DFT results

## GeSnS2Se2, freestanding sheet, biaxial strain ε∥ = +2.4%
PBEsol results
⟨dNN⟩: 2.534 angstrom
separation of the outermost nuclei along the surface normal: 3.128 angstrom
min. Ge–1NN distance: 2.500 angstrom
maximum distance from Ge to its first-shell neighbors: 2.558 angstrom

## HfZrSe4, freestanding sheet
WC results
VBM depth below vacuum: 5.60 eV

## Pb3Si4C3Ge4 [R3m]
r2SCAN+rVV10 results
density of states within about 0.4 eV of the Fermi energy: 0.257 states/eV per atom

## RbCl3 [I4/mmm]
PBEsol results
E_f: -0.65 eV/atom

## Cd2Zn2S3Se [P3m1], +2.4% uniaxial strain parallel to [1-100]
Stillinger-Weber (force field) results
strain energy: 3.927 meV atom⁻¹
σ_uniaxial (tensile > 0): 2.352 GPa

## Sn2ScTaO6 [Fm-3m], at 20 GPa
r2SCAN results
cell length a: 7.865 angstrom
volumetric mass density: 7.635 g/cm³
⟨dNN⟩: 2.110 angstrom
min. O–1NN distance: 1.935 angstrom
maximum distance from O to its first-shell neighbors: 1.998 angstrom
volumetric change: -8.979 %

## ScBN2 [Amm2]
rev-vdW-DF2 results
volumetric mass density: 3.413 g/cm³
⟨dNN⟩: 1.641 angstrom
cell length a: 4.680 angstrom
unit-cell edge length b: 2.856 angstrom
c-axis length: 18.30 angstrom
mean bond length between the Sc site and its 3 nearest neighbours: 2.065 angstrom

## Ca3ScCrO6 [R-3c]
PBE+U results
net magnetic moment μ: 0.00 μB per atom

## In2Ga5P7 [R3m], biaxially strained by -0.75% in the (0001) plane
PBE results
volume per atom: 22.2 Å3/atom

## InAl2P3 [P3m1]
PBEsol results
volume per atom: 22.0 Å3/atom

## Al2PAs [P3m1]
PBEsol results
computed E_gap: 1.60 eV

## Cu4Al3 [C2/m], +2% biaxial strain in the (001) plane
PBEsol results
volume per atom: 12.9 Å3/atom

## InGa3N4 [P-4m2], biaxially strained by -1.2% in the (001) plane
PBEsol results
strain energy: 2.609 meV atom⁻¹
average in-plane stress (tensile positive): -2.779 GPa

## Ba2LaCu3O7 [Pmmm], +3% (001) biaxial strain, out-of-plane dimension fixed
r2SCAN results
average in-plane stress (tensile positive): 8.529 GPa

## γ-Li3PO4
MACE-MPA-0+D3(BJ) (machine-learned potential) results
E_f: -2.61 eV/atom
experimental value: Li3PO4 (Pmn21): formation enthalpy -2096 kJ/mol (powder, 298.15 K, evaluated thermochemical data)

## MnS2 [Pnnm], biaxially strained by +1.5% in the (001) plane
PBE results
cell length a: 4.751 angstrom
unit-cell edge length b: 5.646 angstrom
c-axis length: 3.243 angstrom
volumetric mass density: 4.545 g/cm³
⟨dNN⟩: 2.278 angstrom
min. S–1NN distance: 2.278 angstrom
experimental value: unstrained MnS2 (Pa-3): density 3.463 g/cm³ (specific gravity relative to water)

## Ge5Sn [I-4m2]
PBEsol results
remark: doubtful
density of states within about 0.2 eV of the Fermi energy: 0.045 states/eV per atom

## Ti6AlSiC4 [P-6m2]
PBEsol results
remark: doubtful: it includes the strain energy of another functional's geometry
E_f: -0.90 eV/atom

## Co2Ni2SiGe [P-6m2]
PET-OMat-S (machine-learned potential) results
remark: without LO-TO splitting
highest Γ-point phonon frequency: 359 cm^-1

## Ga4SeS3 [P3m1], biaxially strained by +0.5% in the (0001) plane
PBE+D3(BJ) results
(0001) out-of-plane strain: -0.209 %

## SrCaZr2O6 [P4/mmm]
PBEsol results
remark: doubtful: it includes the strain energy of another functional's geometry
E_f: -3.40 eV/atom

## NbSe2, freestanding sheet
PBEsol results
cell length a: 3.418 angstrom
⟨dNN⟩: 2.586 angstrom
separation of the outermost nuclei along the surface normal: 3.342 angstrom

## rutile SnO2
LAK results
computed E_gap: 1.93 eV
experimental value: band gap 3.6 eV (tetragonal)

## Sr2HfZrO6 [P4/mmm]
PBE results
E_f: -3.32 eV/atom

## PtPdNi2Si4 [Pm], biaxially strained by +0.8% in the (001) plane
PET-OMat-S (machine-learned potential) results
strain energy: 1.194 meV atom⁻¹
average in-plane stress (tensile positive): 1.733 GPa

## PdNiSi2 [Pmn2_1], biaxially strained by +1% in the (100) plane
LDA results
density of states within about 0.2 eV of the Fermi energy: 0.284 states/eV per atom

## WMoTe4, sheet, +2% biaxial strain in its plane
PET-OMat-S (machine-learned potential) results
strain energy: 8.495 meV atom⁻¹
average in-plane stress (tensile positive): 1.750 N/m

## Pb2HfTiO6 [I4mm], at 7.5 GPa
r2SCAN results
remark: without LO-TO splitting
highest Γ-point phonon frequency: 867 cm^-1

## AlCu [P-6m2], +1.6% biaxial strain in the (0001) plane
LDA results
computed E_gap: 0.00 eV
experimental value: unstrained AlCu (body-centered orthorhombic): band gap 0 eV (metallic, no gap)

## Hf2Ni2GeSi3 [Pm]
SevenNet-l3i5 (machine-learned potential) results
remark: doubtful: it relaxed to a cell whose proportions differ from the given one's by over 8%
E_f: -0.44 eV/atom

## Ga5P2AsSb2 [Cm], -1.5% uniaxial strain parallel to [001]
PBEsol results
effective mass of electrons: 0.16 m_e

## GeSi3 [P3m1], biaxially strained by +2% in the (10-10) plane
GFN1-xTB (tight binding) results
remark: without LO-TO splitting
highest Γ-point phonon frequency: 429 cm^-1
experimental value: Si0.75Ge0.25 (diamond-type random alloy, Fd-3m): highest zone-centre phonon 502 cm⁻¹ (film, 300 K, Raman scattering)